Crystal	Space group	measured	Theory	Remark	Enthalpy of formation [eV/atom]
Ga₇P₃As₃Sb	R3m	-	DFT (PBEsol)	-	-0.3
Mg2Y	I4/mmm	Mg2Y (P63/mmc): formation enthalpy = -36.01 kJ/mol, or -0.1244 eV/atom (calorimetry)	DFT (LDA)	-	-0.1
Pb₂Sn₃HgS₆	Cm	-	SevenNet-l3i5 (machine-learned potential)	-	-0.4
Ga₃Bi₃TeSe₅	Cm	-	MACE-MPA-0 (machine-learned potential)	-	-0.3
LuCdPO	R3̄m	-	DFT (r2SCAN)	-	-1.9
TiSn₃S₅Se₃	P3m1	-	optPBE-vdW	-	-0.6
Zn₂Al₂Se₅	P3̄m1	-	r2SCAN+D3(BJ)	-	-0.8
Sn₂Sb₂Te₅	Cm	-	DFT (r2SCAN)	-	-0.2
Ag₃VS₂Te₂	Cmm2	-	SCAN	doubtful: it includes the strain energy of another functional's geometry	-0.3
Sc₆GaN₇	I4/mmm	-	PET-OMAD-S (machine-learned potential)	-	-1.8
Ti₃WPt₂	P4/mmm	-	vdW-DF-cx	doubtful: it includes the strain energy of another functional's geometry	-0.7
IrPdCuAl	F4̄3m	-	r2SCAN+rVV10	-	-0.5
LaPtNiAl	R3m	-	SCAN+rVV10	-	-1.0
SrAlSiN₃	P2₁	-	vdW-DF2	-	-1.5
La6SnPbO4	Cmmm	-	SevenNet-0 (machine-learned potential)	-	-2.3
bismuth oxide fluoride	P6₃mc	-	hybrid DFT (HSE06)	doubtful: it includes the strain energy of another functional's geometry	-1.6